DFT-r2SCAN predicts that Rb2MnH5 [P4/mmm, #123] (remark: without LO-TO splitting) has a highest-frequency Γ mode without LO–TO splitting of 1539 1/cm. r²SCAN+rVV10 gives BaGeAs2 [I-42d, #122] (remark: without LO-TO splitting) a highest-frequency Γ mode without LO–TO splitting of 268 1/cm. DFT-r2SCAN predicts that ZnAlBS4 [I-4, #82] (remark: without LO-TO splitting) has a highest-frequency Γ mode without LO–TO splitting of 649 1/cm. DFT-r2SCAN predicts that GaAsO4 [I41md, #109] (remark: without LO-TO splitting) has a highest-frequency Γ mode without LO–TO splitting of 853 1/cm. r²SCAN+rVV10 predicts that Cs3Nb2Cl9 [P63/mmc, #194] (remark: without LO-TO splitting) has a highest-frequency Γ mode without LO–TO splitting of 349 1/cm. r²SCAN+U gives Mn(SO2)2(AsF6)2 [Fdd2, #43] (remark: without LO-TO splitting) a highest-frequency Γ mode without LO–TO splitting of 1346 1/cm. PBEsol+U predicts that perovskite YRuO3 (remark: without LO-TO splitting) has a highest-frequency Γ mode without LO–TO splitting of 659 1/cm. r²SCAN+U predicts that NiScTeO6 [P42nm, #102] (remark: without LO-TO splitting) has a highest-frequency Γ mode without LO–TO splitting of 759 1/cm. DFT-r2SCAN gives Mg2SiO4 [Cmc21, #36] (remark: without LO-TO splitting) a highest-frequency Γ mode without LO–TO splitting of 899 1/cm. Experiment gives Mg2SiO4 (Fd-3m) a highest zone-centre phonon of 834 cm⁻¹ (Raman). DFT-r2SCAN gives CsPO3 [Pnma, #62] (remark: has imaginary modes; without LO-TO splitting) a highest-frequency Γ mode without LO–TO splitting of 1255 1/cm. r²SCAN+U predicts that SrZnFe(PO4)2 [P-1] (remark: without LO-TO splitting) has a highest-frequency Γ mode without LO–TO splitting of 1159 1/cm. DFT-r2SCAN gives Ba2Ir3O10 [C2/m, #12] (remark: has imaginary modes; without LO-TO splitting) a highest-frequency Γ mode without LO–TO splitting of 779 1/cm. DFT-r2SCAN predicts that Mg2RhIrO8 [Cmmm, #65] (remark: without LO-TO splitting) has a highest-frequency Γ mode without LO–TO splitting of 794 1/cm. r²SCAN+U gives LaMgMnSnO6 [Pc, #7] (remark: without LO-TO splitting) a highest-frequency Γ mode without LO–TO splitting of 712 1/cm. r²SCAN+rVV10 predicts that In3AsSe2S [Pmn21, #31] (remark: without LO-TO splitting) has a highest-frequency Γ mode without LO–TO splitting of 310 1/cm. r²SCAN+rVV10 gives NaTlCeCl6 [P-31c, #163] (remark: has imaginary modes; without LO-TO splitting) a highest-frequency Γ mode without LO–TO splitting of 297 1/cm. r²SCAN+rVV10 gives Sr3SnN [Pm-3m] (remark: without LO-TO splitting) a highest-frequency Γ mode without LO–TO splitting of 241 1/cm. r²SCAN+U predicts that KAg2FeV2O8 [P-3, #147] (remark: without LO-TO splitting) has a highest-frequency Γ mode without LO–TO splitting of 934 1/cm. DFT-r2SCAN gives MnP-type MoAs [Pnma] (remark: without LO-TO splitting) a highest-frequency Γ mode without LO–TO splitting of 281 1/cm. DFT-r2SCAN gives Cu2ZnGeSe2S2 [Fmm2, #42] (remark: without LO-TO splitting) a highest-frequency Γ mode without LO–TO splitting of 337 1/cm. r²SCAN+U gives K3Ca2UO6 [C2/m, #12] (remark: without LO-TO splitting) a highest-frequency Γ mode without LO–TO splitting of 607 1/cm. DFT-r2SCAN gives La2RhIn8 [P4/mmm, #123] (remark: without LO-TO splitting) a highest-frequency Γ mode without LO–TO splitting of 174 1/cm. DFT-r2SCAN gives ScAlN2 [Pmc21] (remark: without LO-TO splitting) a highest-frequency Γ mode without LO–TO splitting of 737 1/cm. DFT-r2SCAN gives Dy2S3 [Pnma] (remark: without LO-TO splitting) a highest-frequency Γ mode without LO–TO splitting of 345 1/cm. r²SCAN+rVV10 predicts that CdZn4Te4S [Imm2, #44] (remark: without LO-TO splitting) has a highest-frequency Γ mode without LO–TO splitting of 306 1/cm. DFT-r2SCAN predicts that WMoO6 [P21/c, #14] (remark: has imaginary modes; without LO-TO splitting) has a highest-frequency Γ mode without LO–TO splitting of 1030 1/cm. r²SCAN+U gives MnPtGeO6 [P-31c, #163] (remark: without LO-TO splitting) a highest-frequency Γ mode without LO–TO splitting of 690 1/cm. DFT-r2SCAN gives Zr5Sn3Si [P63/mcm, #193] (remark: without LO-TO splitting) a highest-frequency Γ mode without LO–TO splitting of 367 1/cm. DFT-r2SCAN gives cubic ScF3 (remark: without LO-TO splitting) a highest-frequency Γ mode without LO–TO splitting of 467 1/cm. As measured, ScF3 (Pm-3m) has a highest zone-centre phonon of 520 cm⁻¹ (powder, infrared absorption band). DFT-r2SCAN gives Sr2AuF6 [Cmce, #64] (remark: without LO-TO splitting) a highest-frequency Γ mode without LO–TO splitting of 466 1/cm. DFT-r2SCAN predicts that SrGa2Si2O8 [P21/c] (remark: without LO-TO splitting) has a highest-frequency Γ mode without LO–TO splitting of 1045 1/cm. DFT-r2SCAN gives Ta2Ni3S8 [Pbam, #55] (remark: without LO-TO splitting) a highest-frequency Γ mode without LO–TO splitting of 416 1/cm.